First-principles data

[r²SCAN+D3(BJ)] Ba2CuZn [R3m, No. 160]: atomic volume = 36.8 Å^3/atom
[DFT (LDA)] AgCuCdSnS4 [I-4, No. 82]: atomic volume = 21.6 Å^3/atom
[DFT-HSE06] Nb3WO8 [Pm-3m, No. 221]: atomic volume = 10.0 Å^3/atom
[DFT-r2SCAN] CdHg3Te4 [I-42m, No. 121], at 1 GPa: atomic volume = 34.6 Å^3/atom
[DFT-HSE06] NbRuO4 [Cmmm]: atomic volume = 11.0 Å^3/atom
[PBEsol+D3] wurtzite AlP [P63mc], at 1 GPa: atomic volume = 20.2 Å^3/atom
[DFT-PBEsol] TiW5 [P-3m1, No. 164]: atomic volume = 15.5 Å^3/atom
[DFT-r2SCAN] Ca2RuRhN2 [Pmmm, No. 47]: atomic volume = 15.8 Å^3/atom
[DFT-HSE06] AcCuSeO6 [P312, No. 149]: atomic volume = 12.9 Å^3/atom
[HSE06+D3(BJ)] Bi2Sb2S3 [R-3m, No. 166]: atomic volume = 25.8 Å^3/atom
[DFT (LDA)] Mg4SeTe3 [I-42m, No. 121], +0.8% biaxial strain in the (001) plane: atomic volume = 30.4 Å^3/atom
[PET-OMAD-S (machine-learned potential)] GaBP2 [P-4m2, No. 115], +0.5% uniaxial strain along [001]: atomic volume = 15.4 Å^3/atom
[PET-OMat-S (machine-learned potential)] Ti2VSn [P4/mmm, No. 123]: atomic volume = 17.2 Å^3/atom
[r²SCAN+rVV10] Zr2CoNi [P2_1/m, No. 11], +0.5% biaxial strain in the (001) plane: atomic volume = 16.1 Å^3/atom
[DFT-r2SCAN] Zr3W [Immm, No. 71]: atomic volume = 21.1 Å^3/atom
[PET-OMAD-S (machine-learned potential)] IrRhPt10 [C2/m, No. 12]: atomic volume = 14.8 Å^3/atom
[DFT-r2SCAN] LaZnCd [P6_3/mmc, No. 194]: atomic volume = 24.9 Å^3/atom
[DFT-PBEsol] θ-tantalum mononitride, +1.5% biaxial strain in the (10-10) plane: atomic volume = 10.9 Å^3/atom [observed: unstrained TaN (P-6m2): volume 10.78 Å³/atom (diffraction)]
[PET-OMAD-S (machine-learned potential)] In2SbAs [I-42d]: atomic volume = 31.3 Å^3/atom
[r²SCAN+SOC] TiMo7 [Im-3m, No. 229]: atomic volume = 15.6 Å^3/atom
[PBEsol+D3(BJ)] CaC2-type barium dioxide, -1.5% uniaxial strain along [110]: atomic volume = 15.8 Å^3/atom [observed: unstrained BaO2 (I4/mmm): volume 16.33 Å³/atom (diffraction)]
[DFT (LDA)] Ca2Al2Se5 [P-3m1, No. 164]: atomic volume = 24.6 Å^3/atom
[DFT-HSE06] Ca3LaFe4C4 [I4mm, No. 107], -1.5% biaxial strain in the (100) plane: atomic volume = 15.9 Å^3/atom
[MS1] K2NaNbSe4 [I-42m, No. 121]: atomic volume = 31.0 Å^3/atom
[DFT-PBEsol] NaRhSe2 [P-3m1]: atomic volume = 20.2 Å^3/atom
[DFT-PBEsol] MoRh [R-3m, No. 166]: atomic volume = 14.4 Å^3/atom
[optB88-vdW] Na2CaHfTe4 [P2/m, No. 10], -2.4% biaxial strain in the (001) plane: atomic volume = 29.7 Å^3/atom
[DFT-HSE06] AlB2-type hafnium diboride [P6/mmm, No. 191], -3% uniaxial strain along [11-20]: atomic volume = 9.7 Å^3/atom [observed: unstrained HfB2 (P6/mmm): volume 9.90 Å³/atom (diffraction)]
[PET-OMat-S (machine-learned potential)] VRh2Cu [Ama2, No. 40]: atomic volume = 13.3 Å^3/atom
[HSE03+SOC] MgSc2Ni [P4/mmm, No. 123]: atomic volume = 19.8 Å^3/atom
[r²SCAN+D3(BJ)] Ti3Cu3SiGe2 [P-62m, No. 189]: atomic volume = 13.8 Å^3/atom
[DFT-PBEsol] beta-copper(I) aluminate: atomic volume = 10.9 Å^3/atom [observed: CuAlO2 (R-3m): volume 10.04 Å³/atom (diffraction)]